First-principles data

When La2Ge2Se [R-3m, no. 166] (at 8 GPa) is calculated with PBEsol, the V/N is 23 Å3/atom.
We ran EAM (force field) on Ti2Ni [I4/mmm] (+2.4% biaxial strain in the (001) plane) and found that its V/N is 15 Å3/atom. When unstrained Ti2Ni (Fd-3m) is measured, the volume is 14.94 Å³/atom (diffraction).
We ran r2SCAN on Sn5In3Ag2Au2 [Fmm2, no. 42] and found that its V/N is 25 Å3/atom.
When B5P3AsSb [R3m, no. 160] is calculated with PET-MAD-S 1.6 (machine-learned potential), the V/N is 13 Å3/atom.